We ran PET-OMat-S (machine-learned potential) on Co4Pd4PtCu4 (space group I4/m) (remark: without LO-TO splitting) and found that its highest zone-center phonon frequency is 235 cm⁻¹.

When strontium metaborate (space group #66) is calculated with MACE-MPA-0 (machine-learned potential) (remark: without LO-TO splitting), the highest zone-center phonon frequency is 1110 cm⁻¹.

We ran PET-OMat-S (machine-learned potential) on MgDy2S3 (space group #164) (remark: without LO-TO splitting) and found that its highest zone-center phonon frequency is 329 cm⁻¹.

We ran Stillinger-Weber (force field) on Cd2ZnS2Te (space group #156) (remark: without LO-TO splitting) and found that its highest zone-center phonon frequency is 407 cm⁻¹.

When Pd6AuCu2Sn3 (space group #47) (-2.25% biaxial strain in the (010) plane) is calculated with GGA-PBEsol (remark: without LO-TO splitting), the highest zone-center phonon frequency is 215 cm⁻¹.

We ran PET-MAD-S 1.6 (machine-learned potential) on LiCdAlTe3 (space group #8) (remark: without LO-TO splitting) and found that its highest zone-center phonon frequency is 349 cm⁻¹.

When CsCl-type HfRu (+3% uniaxial strain along [111]) is calculated with GGA-PBEsol (remark: without LO-TO splitting), the highest zone-center phonon frequency is 174 cm⁻¹.

We ran SevenNet-0 (machine-learned potential) on InSeO3H (space group #2) (remark: without LO-TO splitting) and found that its highest zone-center phonon frequency is 1514 cm⁻¹.

We ran HISS on Mg4PdHg2 (space group R-3m) (remark: without LO-TO splitting) and found that its highest zone-center phonon frequency is 247 cm⁻¹.

When Li2V2Se3S (space group #156) is calculated with PET-OMAD-S (machine-learned potential) (remark: without LO-TO splitting), the highest zone-center phonon frequency is 406 cm⁻¹.

When PdFe6 (space group #12) is calculated with EAM (force field) (remark: without LO-TO splitting), the highest zone-center phonon frequency is 300 cm⁻¹.

We ran HSE on SrCu4Ge3 (space group #123) (remark: without LO-TO splitting) and found that its highest zone-center phonon frequency is 216 cm⁻¹.

We ran PET-OMat-S (machine-learned potential) on Ta5Cr3 (space group #123) (remark: without LO-TO splitting) and found that its highest zone-center phonon frequency is 269 cm⁻¹.

When Pb2ZrSnO6 (space group #25) is calculated with GGA-PBEsol (remark: without LO-TO splitting), the highest zone-center phonon frequency is 752 cm⁻¹.

We ran rVV10 on C10H2F4O2S (space group #2) (at 4 GPa) (remark: without LO-TO splitting) and found that its highest zone-center phonon frequency is 3254 cm⁻¹.

Experiment gives InGaP2 (alloy, F-43m) a highest zone-centre phonon of 372 cm⁻¹ (infrared transmission). When InGaP2 (space group P3m1) is calculated with GFN1-xTB (tight binding) (remark: without LO-TO splitting), the highest zone-center phonon frequency is 341 cm⁻¹.

When Nb6Sn2As (space group P-62m) is calculated with PET-MAD-S 1.6 (machine-learned potential) (remark: without LO-TO splitting), the highest zone-center phonon frequency is 299 cm⁻¹.

We ran PET-MAD-S 1.6+D3(BJ) (machine-learned potential) on W2HfS5Te (space group #8) (remark: without LO-TO splitting) and found that its highest zone-center phonon frequency is 408 cm⁻¹.

When RhSn2 (space group Fm-3m) is calculated with PET-OMat-S (machine-learned potential) (remark: without LO-TO splitting), the highest zone-center phonon frequency is 148 cm⁻¹.

When Ge3Si (space group #11) (+2% biaxial strain in the (001) plane) is calculated with GFN1-xTB (tight binding) (remark: without LO-TO splitting), the highest zone-center phonon frequency is 396 cm⁻¹.

We ran GGA-PBEsol on In2SnI4 (space group #12) (remark: without LO-TO splitting) and found that its highest zone-center phonon frequency is 114 cm⁻¹.

We ran PET-MAD-S 1.6 (machine-learned potential) on B6NP4As (space group #156) (remark: without LO-TO splitting) and found that its highest zone-center phonon frequency is 964 cm⁻¹.

We ran PET-OMAD-S (machine-learned potential) on In5GaSb5As (space group #156) (remark: without LO-TO splitting) and found that its highest zone-center phonon frequency is 206 cm⁻¹.

When In3GaAl3As7 (space group #160) is calculated with PET-OMAD-S+D3(BJ) (machine-learned potential) (remark: without LO-TO splitting), the highest zone-center phonon frequency is 372 cm⁻¹.

When FrAg2CuS2 (space group C2/m) is calculated with GAM (remark: without LO-TO splitting), the highest zone-center phonon frequency is 368 cm⁻¹.

Measurements on Te (P3121) find a highest zone-centre phonon of 140 cm⁻¹ (trigonal, 300 K, Raman scattering). We ran GGA-PBEsol on t-tellurium (remark: without LO-TO splitting) and found that its highest zone-center phonon frequency is 126 cm⁻¹.

We ran MACE-MPA-0 (machine-learned potential) on Ni2Ge3Si (space group Aem2) (remark: without LO-TO splitting) and found that its highest zone-center phonon frequency is 297 cm⁻¹.

We ran PET-OMat-S (machine-learned potential) on Zn2MnO3 (space group P-3m1) (remark: without LO-TO splitting) and found that its highest zone-center phonon frequency is 485 cm⁻¹.

We ran CHGNet 0.3.0 (machine-learned potential) on LaNiO6I (space group #149) (remark: without LO-TO splitting) and found that its highest zone-center phonon frequency is 641 cm⁻¹.

When In2PSb (space group #156) is calculated with PET-MAD-S 1.6 (machine-learned potential) (remark: without LO-TO splitting), the highest zone-center phonon frequency is 315 cm⁻¹.

When scandium tantalate (space group #65) (-2% uniaxial strain along [010]) is calculated with GGA-PBEsol (remark: without LO-TO splitting), the highest zone-center phonon frequency is 824 cm⁻¹.

We ran GGA-PBEsol on W2MoPt (space group #166) (remark: without LO-TO splitting) and found that its highest zone-center phonon frequency is 234 cm⁻¹.